DFT results

r²SCAN+rVV10 predicts that monoclinic CFLa (space group No. 12) has a calculated VBM–CBM gap of 0.00 eV. r2SCAN gives Fe3Co4Ge (space group P4/mmm) an E$_f$ of -0.21 eV/atom. r2SCAN predicts that orthorhombic Ga$_2$Os (space group No. 70) has a volume of 14.1 Å3/atom. r²SCAN+rVV10 predicts that rhombohedral AgSb$_2$Te$_4$ (space group No. 166) has a theoretical density of 6.84 g/cm3, an energy above the convex hull of competing phases of -1 meV atom⁻¹, a cohesive energy of the solid of 2.80 eV/atom and a density of states at the Fermi energy of 0.41 per eV per atom. r2SCAN predicts that Na2PdH4 (space group I4/mmm) has an incompressibility of 24 GPa. the RPA on formation and cohesion (on r²SCAN's orbitals) gives zinc blende BeS (space group No. 216) an E$_{coh}$ (RPA) of 4.29 eV/atom and a formation energy E$_f$ at the RPA level of -1.33 eV/atom. Measurements on it find a cohesive energy of 824 kJ/mol, or 4.27 eV per atom (heats of formation) and a formation enthalpy of -238 kJ/mol, or -1.23 eV/atom (298 K). r2SCAN gives trigonal Co$_2$Ga$_3$ (space group No. 164) an E$_f$ of -0.16 eV/atom. HSE06 gives NdRuCl (space group P-3m1) (remark: 4f levels left out) a calculated VBM–CBM gap of 0.00 eV. r2SCAN gives tetragonal GaHf$_2$ (space group No. 140) a shear modulus of 71 GPa and a Young's modulus of 179 GPa. r²SCAN+U predicts that monoclinic Co(NO$_3$)$_2$·2H$_2$O (space group No. 14) has a site magnetic moment (max.) of 2.62 Bohr magnetons, a μ_0M_s of 0.00 T and an energy gain of the FM state over the most stable alternative spin configuration of -6 meV per magnetic atom. PBEsol gives tetragonal B$_2$Fe$_3$(201) (space group No. 127) a vacuum work function of 5.17 eV. r2SCAN predicts that Co5Ge (space group Cmmm) has a shear modulus of 77 GPa and a Young's modulus of 203 GPa. the RPA on the bulk modulus (on r²SCAN's orbitals) predicts that Ti3O4 (space group I4/mmm) has a bulk modulus in the random-phase approximation of 215 GPa. HSE06 gives double perovskite CuO$_6$Sr$_2$Te a net magnetization of 0.00 μB per atom. r2SCAN gives Ti3SbN (space group Cmcm) a net magnetization of 0.00 μB per atom. r2SCAN gives La2NiGa (space group P21/m) a theoretical density of 6.74 g/cm3, an energy above the convex hull of competing phases of 14 meV atom⁻¹, a cohesive energy of the solid of 4.31 eV/atom and a density of states at the Fermi energy of 0.85 per eV per atom. r²SCAN+U predicts that CuCrO4 (space group Cmcm) has a calculated VBM–CBM gap of 1.75 eV. r²SCAN+rVV10 predicts that monoclinic InSeTe (space group No. 14) has a volume of 30.7 Å3/atom. HSE06 predicts that Ba4Ti3O10 (space group Fmm2) has a calculated minimum direct band gap of 3.90 eV. r2SCAN predicts that hexagonal FeSiTi (space group No. 189) has a theoretical density of 5.53 g/cm3, an energy above the convex hull of competing phases of -33 meV atom⁻¹, a cohesive energy of the solid of 5.32 eV/atom and a density of states at the Fermi energy of 0.45 per eV per atom. As measured, FeSiTi (ordered Fe2P-type superstructure, orthorhombic, Ima2) has a density of 5.51 g/cm³ (X-ray density). HSE06 predicts that tetragonal GaLiSe$_4$Zn$_2$ (space group No. 121) has a calculated VBM–CBM gap of 2.75 eV. r2SCAN gives tetragonal Be$_2$CuGaSe$_4$ (space group No. 121) an E$_f$ of -0.73 eV/atom. r²SCAN+U gives Fe2WO6 (space group Pbcn) a net magnetization of 0.00 μB per atom. r²SCAN+rVV10 predicts that galena (PbS) (space group No. 225) has a shear modulus of 33 GPa and a Young's modulus of 84 GPa. When PbS (Fm-3m) is measured, the shear modulus is 31.9 GPa (295 K, Voigt-Reuss-Hill average of measured elastic constants) and the Young's modulus is 68.95 GPa (polycrystal, resonant ultrasound spectroscopy). r2SCAN predicts that rhombohedral CaO$_6$PbTi$_2$ (space group No. 146) has an E$_f$ of -2.97 eV/atom. r²SCAN+rVV10 gives CdGeP$_2$ chalcopyrite a calculated minimum direct band gap of 1.31 eV. In the lab, it shows a band gap of 1.8 eV. AMSET (on r²SCAN's bands) predicts that orthorhombic ErLaO$_3$ (space group No. 62) has an electron mobility (μ$_e$) of the cell's absorber of 2.8 cm²/(V s) and a hole mobility in the cell of 2.1 cm²/(V s). HSE06 gives wolframite InO$_4$Ta (space group No. 13) an E$_f$ of -2.45 eV/atom. r2SCAN predicts that K2Ti2O5 (space group C2/m) has an incompressibility of 69 GPa. r²SCAN+rVV10 predicts that rhombohedral GeTe has a net magnetization of 0.00 μB per atom. a photovoltaic cell's simulation (drift-diffusion, with HSE06's gap and AMSET on r²SCAN's bands) predicts that orthorhombic AsInSe (space group No. 62) has an optical-to-electrical conversion efficiency under 638 nm laser irradiation of 32.1 %, a FF (laser, λ = 638 nm) of 80 %, a short-circuit responsivity under a 638 nm laser of 510 mA/W and a V$_{oc}$ under 638 nm laser irradiation of 0.79 V. r2SCAN gives orthorhombic FeHfSb (space group No. 62) a theoretical density of 10.90 g/cm3, an energy above the convex hull of competing phases of 117 meV atom⁻¹, a cohesive energy of the solid of 4.82 eV/atom and a density of states at the Fermi energy of 0.22 per eV per atom.